RPBE run on (110) tetragonal spinel CuMn₂O₄ surface finished: oxygen adsorption energy calculated with the RPBE functional = 1.95 eV, chlorine adsorption energy calculated with the RPBE functional = -0.14 eV, ΔE_O* − ΔE_Cl* (RPBE) = 2.09 eV
r²SCAN run on CaCu5-type Fe₅Th finished: bulk modulus B0 = 129 GPa
HSE06 run on NaLa2CuW4O16 [P1] finished: calculated direct band gap = 3.05 eV, calculated band gap with SOC = 2.94 eV, theoretical density = 6.84 g/cm³, decomposition energy (negative if stable) = 11 meV per atom
r²SCAN+U, scaled to measurement run on magnesium cadmium sulfide (Mg₂CdS₃) [Fdd2] finished: Mn²⁺ emission energy (r2SCAN+U) = 2.31 eV
HSE06 run on AsGaSZn [R3m] finished: formation energy from the elements = -0.67 eV atom⁻¹
r²SCAN run on LaPt₃ intermetallic [Pm3̄m] finished: volume per atom = 18.7 Å³/atom [experiment: volume = 16.91 Å³/atom (diffraction)]
r²SCAN run on BiAsO4 [I41/a] finished: formation energy from the elements = -1.43 eV atom⁻¹ [experiment: BiAsO4 (phase not stated): formation enthalpy = -795.21 kJ/mol (298.15 K)]
r²SCAN+rVV10 run on LiGeTe2 [P-1] finished: modulus of elasticity in shear = 14 GPa, tensile modulus = 34 GPa
r²SCAN run on Ho2CoGa8 [P4/mmm] (remark: 4f moments left out) finished: net spin moment = 0.00 μ_B/atom
r²SCAN run on GdNi₂Sn intermetallic [Pmma], (001)-oriented surface finished: E_ads(H) from r2SCAN = -0.066 eV
r²SCAN run on niobium boride (Nb₂B) [I4/mcm], (100)-oriented surface finished: workfunction = 4.14 eV
r²SCAN+rVV10 run on Au₂TlBi₄ intermetallic [P4₂/mnm], (110)-oriented surface (remark: perhaps lowered by a distortion) finished: surface energy = 0.46 J m-2